DFT results

According to r²SCAN, a neutral vacant Si site (site 2 of 5) in CSi₇ (space group Amm2) (32-atom host supercell, C-rich regime) (remark: doubtful: it includes the strain energy of another functional's geometry) has an E_f of 2.41 eV. At the r²SCAN level, the (112̄0) surface plane of barium silver arsenide (BaAgAs) (space group P6₃/mmc) (4.6-Å-thick slab) shows an average nearest-neighbor distance ⟨dNN⟩ of 2.778 Å, an extent of the slab's atomic coordinates along the surface normal of 2.177 Å and a minimum nearest-neighbour distance of 2.531 Å. At the HSE06@PBE level, an As dopant on a S site in GeSiS₄ (space group I4̄) (site fraction 1/20) shows a computed gap between the highest occupied and lowest unoccupied levels of 1.493 eV, a net μ_spin per cell of 1 μ_B and a maximum site-projected spin moment of 0.290 μ_B. According to MACE-MPA-0 (machine-learned potential), MnCoPdNi intermetallic (space group Pmm2) has a bulk elastic modulus of 163 GPa. Measurements on CdSe (hexagonal, P63mc) find an electron affinity of 4.95 eV. At the HSE06@PBE level, the (112̄0) surface plane of hexagonal cadmium(II) selenide (8.6-Å-thick slab) shows a conduction band minimum below the vacuum level of 4.03 eV. According to GGA-PBE, a neutral Si vacancy (next to 1 Mo, 5 Si, 2 Ta and 2 W) in TaW2MoSi8 (space group P2/m) (24-atom cell) has a density of states within about 0.4 eV of the Fermi energy of 0.374 states/eV per atom. According to GGA-PBE, Pb₃Sn₂S₂Se₃ (space group Cm) has a computed gap between the highest occupied and lowest unoccupied levels of 0.050 eV. At the r²SCAN level, the (010) surface of In3GaP4 (space group Cm) (8.2 Å film) shows an average nearest-neighbor distance ⟨dNN⟩ of 2.438 Å, an extent of the slab's atomic coordinates along the surface normal of 6.829 Å and a minimum nearest-neighbour distance of 2.323 Å. As measured, YTaO4 (P2/c) has an optical gap of 5.1 eV (at an unstated temperature, from absorption and luminescence, on a powder). At the AM05 level, M'-YTaO4 (space group P2/c) shows a computed widest DOS gap near the Fermi level EF of 3.982 eV and a computed gap between the highest occupied and lowest unoccupied levels of 3.982 eV. At the GGA-PBEsol level, Y2Sc2InGaN6 (space group C2) shows a CBM effective mass of 0.40 m_0. At the GGA-PBEsol level, a neutral In-on-Al antisite (site 3 of 3) in InGa₂Al₃As₂P₄ (space group P1) (36-atom cell, chemical potentials of the pure elements) shows an E_f of 0.73 eV. According to GGA-PBEsol, lithium copper gallium sulfide (LiCuGa₂S₄) (space group Fmm2) has a V/N of 19.1 A^3/atom. According to r²SCAN+D4, the (10-10) surface of In6AsP2Sb3 (space group P31m) (13.4 Å film) has a conduction band minimum below the vacuum level of 4.20 eV. According to LDA, SnSiGe₂ (space group P3m1) has a density of states within about 0.4 eV of the Fermi energy of 0.092 states/eV per atom and a formation energy referenced to the P3m1 phases of SnSi₃ and SnGe₃ of 5.807 meV/atom. At the rev-vdW-DF2 level, a neutral vacant Te site (site 8 of 8) in tungsten titanium molybdenum telluride (WTiMo₂Te₈) (space group P3m1) (supercell of 36 atoms) shows an average outward movement of the atoms coordinating the defect site of 0.476 Å and a greatest distance moved by any host atom of 1.758 Å. According to LDA+U, a neutral Ti vacancy (site 1 of 3) in Ti3VO8 (space group Pm) (24-atom cell) has a net μ_spin per cell of 2 μ_B and a maximum site-projected spin moment of 0.558 μ_B.